HSE06+D3(BJ) run on LiH4PCO3 (P2_1/c), +2.4% uniaxial strain along [010] finished: volume = 9.7 Å³ per atom [measured: unstrained LiH4PCO3 (P21/c): volume = 9.95 Å³/atom (85 K, diffraction)]
PBEsol+DMFT run on Al2Co3Ta (P4/mmm) finished: largest lasting moment of a d shell in the paramagnet = 0.143 μB, largest instantaneous moment of a d shell = 1.394 μB, mass enhancement of the quasiparticles = 1.297
DFT (r2SCAN) run on Pd2Rh3 (R-3m) finished: lattice constant a = 2.721 Å, lattice constant c = 33.31 Å, density = 12.17 g/cm³, mean distance to the nearest neighbour = 2.682 Å
DFT-PBEsol run on Mo2NbW8 (C2/m), at 6 GPa finished: calculated band gap = 0.00 eV
DFT-PBEsol run on TaTiW6 (P4/mmm) finished: elastic constant C33 = 443.1 GPa, elastic constant C44 = 100.7 GPa, Poisson's ratio (Hill average) = 0.325, longitudinal speed of sound in a polycrystal = 4.946 km/s, transverse speed of sound in a polycrystal = 2.521 km/s, elastic Debye temperature = 335.2 K
r2SCAN+rVV10 run on A15 Nb3Pt finished: volume = 17.1 Å³ per atom [measured: volume = 17.13 Å³/atom (diffraction)]
DFT (r2SCAN) run on SSe3Sn6Te2 (P3m1) finished: density = 5.927 g/cm³, mean distance to the nearest neighbour = 2.932 Å, lattice constant a = 4.303 Å, lattice constant c = 21.60 Å, mean distance from the Sn site to its first shell of neighbours = 3.044 Å
hybrid DFT (HSE06) run on Au2GeO4Sr (I222), -3% uniaxial strain along [010] finished: longest distance from Au to its first shell of neighbours = 2.060 Å, mean transverse strain = 0.851 %
r2SCAN+D3(BJ) run on C3H20N4O10 (Fmm2), at 2 GPa finished: volume = 7.3 Å³ per atom [measured: C3H20N4O10 (Fmm2) at ambient pressure: volume = 8.10 Å³/atom (diffraction)]
DFT (LDA) run on BHf2Pt6 (Fm-3m) finished: density of states within about 0.2 eV of the Fermi level = 1.016 states/eV per atom
MS0 run on SnCd2STe2 (C2/m) (remark: doubtful: it includes the strain energy of another functional's geometry) finished: formation energy = -0.30 eV per atom
DFT (r2SCAN) run on Fe2MnNi4 (Imm2) (remark: doubtful: it relaxed to a cell whose proportions differ from the given one's by over 8%) finished: net magnetic moment = 1.74 μB per atom
DFT (r2SCAN) run on As3Be2CsMg2 (Pmmm) finished: formation energy = -0.51 eV per atom
hybrid DFT (HSE06) run on SrScAgTe3 (Cmcm) finished: calculated smallest direct gap = 1.364 eV
DFT (r2SCAN) run on AgCu5Ni2 (Pmm2), -2% uniaxial strain along [100] finished: density of states within about 0.2 eV of the Fermi level = 0.481 states/eV per atom, energy relative to the unstrained cell = 2.389 meV/atom, uniaxial stress, positive in tension = -3.324 GPa
DFT (r2SCAN) run on Al2Ti2W (C2/m), +2.4% biaxial strain in the (001) plane finished: volume = 16.5 Å³ per atom